Simulation summary

Formula  Space group  Case  experiment  Functional  Remark  Result
MgNbCo₂  -  film, in (110) orientation,, ca. 9 Å thick, outermost cobalt exchanged for iridium  -  optB86b-vdW  -  DOS within ~0.2 eV of E_F 0.609 states/eV per atom
Zr₂Ta₃C₅  C2/m, No. 12  N_C defect (site 3 of 3), 1 out of 15  -  r²SCAN  -  unit-cell edge length a 5.571 Å; b 3.216 Å; c lattice constant 13.30 Å; average nearest-neighbor distance at the 6-coordinate dopant site 2.325 Å; atomic volume change ΔΩ/Ω_0 -0.013 %
Li2CeN2  P-3m1  (10-11) surface, 10.7 Å film  -  r²SCAN  -  valence band maximum below the vacuum level 3.31 eV
Ni₃Fe (110) surface  P4/mmm, No. 123  film thickness 7.0 Å  -  GGA-PBEsol  -  magnetic moment 1.18 Bohr magnetons per atom
GeSi₇  R3̄m, No. 166  N_Ge defect, +0.8% (0001) biaxial strain ({111} of the parent cubic lattice), 1 out of 4 replaced  -  HSE  -  DOS within ~0.4 eV of E_F 0.353 states/eV per atom
Ag₇Sn  Fm3̄m, No. 225  Cᵢ⁰ defect, supercell of 32 atoms, under silver-rich conditions  -  r2SCAN+SOC  doubtful: it includes the strain energy of another functional's geometry  formation energy 3.88 eV
Mg₃In  P6₃/mmc, No. 194  Ge_In defect, 1 out of 12  -  r²SCAN  doubtful  substitutional energy 0.24 eV
Cs₃RhF₆  R3̄, No. 148  Ba_Cs defect (site 1 of 2), 1 out of 9  -  GGA-PBEsol  -  unit-cell edge length a 6.543 Å; c lattice constant 16.52 Å; average nearest-neighbor distance at the 6-coordinate dopant site 2.498 Å; atomic volume change ΔΩ/Ω_0 -1.846 %
PbTe₂ (100) surface  I4/mcm, No. 140  film thickness 3.4 Å  -  HSE  -  DOS within ~0.2 eV of E_F 0.380 states/eV per atom
Cs₃Ag₃As₂  R3̄m, No. 166  -  -  WC  -  formation energy per atom -0.42 eV atom⁻¹
MnPd₂Ga (100) surface  I4/mmm, No. 139  film thickness 7.9 Å  -  r²SCAN  -  mean NN distance 2.625 Å; distance between the top and bottom atomic planes of the slab 6.238 Å; smallest interatomic separation 2.579 Å
La₄Ga₂Al  R3̄m, No. 166  Cu_Ga defect, 1 out of 8  -  BLYP  doubtful: it includes the strain energy of another functional's geometry  substitutional energy 0.95 eV
Hg₂Zn₂S₃Se  Pm, No. 6  -  -  revPBE0  -  calculated largest gap near E_F 2.120 eV; calculated energy gap between occupied and unoccupied states 2.120 eV
Nb3Co3GeSi2  P-6  Ga substituting for Si (next to 3 Co and 6 Nb), 16.7% Ga  -  LAK  -  DOS within ~0.4 eV of E_F 0.617 states/eV per atom; spin polarisation in the vicinity of the Fermi level -4.85 %; cell spin magnetic moment 14.77 Bohr magnetons; maximum local spin moment 1.429 Bohr magnetons
MnCoSn₄  -  film, in (100) orientation,, ca. 10 Å thick, outermost tin exchanged for lead  -  HSE  -  magnetic moment 0.91 Bohr magnetons per atom
ScAlN₂ (110) surface  P4/nmm, No. 129  film thickness 10.8 Å  -  HSEsol  -  electron affinity χ 2.50 eV
TiCuAl₂  R3̄m, No. 166  -  -  GGA-PBEsol  -  atomic volume 14.9 Å3/atom
CaAuAs (112̄0) surface  P6₃mc, No. 186  film thickness 6.6 Å  -  LDA  -  valence band maximum below the vacuum level 4.76 eV
Ca₂Pd₆As₃ (101̄0) surface  P6̄2m, No. 189  film thickness 12.6 Å  -  rev-vdW-DF2  -  work function 3.82 eV
Li₂HgHF₆  C2/m, No. 12  -  -  GGA-PBEsol  -  incompressibility 49 GPa
Cs₄KCuBi₂  R3̄m, No. 166  -  -  HSE  -  excess enthalpy over a mechanical mixture of R3̄m Cs₅CuBi₂ and R3̄m K₅CuBi₂ 30.60 meV/atom
Pt₆PdAl  P4/mmm, No. 123  -  -  HSE  -  DOS within ~0.4 eV of E_F 0.685 states/eV per atom
NaIBr₂ (112̄0) surface  P6₃/mmc, No. 194  film thickness 11.5 Å  -  LDA  -  electron affinity χ 4.80 eV
Y₃IrPd₂Al₃  P31m, No. 157  Y_Al⁰ defect, vs. pure elements, 27 atoms/cell  -  HSE  doubtful: it includes the strain energy of another functional's geometry  formation energy 1.28 eV
Y₈GaSe₄S₃  R3̄m, No. 166  -  -  r²SCAN  -  unit-cell edge length a 8.022 Å; c lattice constant 19.99 Å
Nb₄WC₂N₃  P6̄m2, No. 187  Nb_W⁰ defect, 40 atoms/cell  -  r²SCAN  -  average displacement of first-nearest-neighbor atoms away from the defect site 0.033 Å; max. displacement of host atoms 0.033 Å
TiO2-II  Pbcn  -  TiO2 (anatase, I41/amd): smallest direct gap = 3.98 eV (experiment quoted from earlier work)  r²SCAN  -  calculated smallest valence-to-conduction band gap at the same k-point 3.081 eV
SrLa₄Ag₅ (110) surface  P4/mmm, No. 123  film thickness 10.7 Å  -  GGA-PBEsol  doubtful: the cells may differ in a second way, such as a distortion that only some of them made, so their differences needn't come from the stated change  work function 2.81 eV
CrIr₅  P6̄2m, No. 189  -  -  GGA-PBEsol  -  elastic constant C33 702.1 GPa; elastic constant C44 130.7 GPa; polycrystalline Poisson's ratio ν (Hill average) 0.295; longitudinal acoustic velocity (polycrystalline average) 5.440 km s⁻¹; polycrystalline transverse sound velocity 2.933 km s⁻¹; θ_D^el 408.3 K
Nb₁₀Si₆C  P3̄1m, No. 162  V_Si⁰ defect, 34 atoms/cell  -  GGA-PBEsol  -  DOS within ~0.4 eV of E_F 0.500 states/eV per atom
Ni₂Sn₃ (101̄1) surface  R3̄c, No. 167  film thickness 10.5 Å  -  HSEsol  -  DOS within ~0.2 eV of E_F 0.373 states/eV per atom
CuNiSbS₃  P2₁2₁2₁, No. 19  -  -  HSE  -  atomic volume 19.6 Å3/atom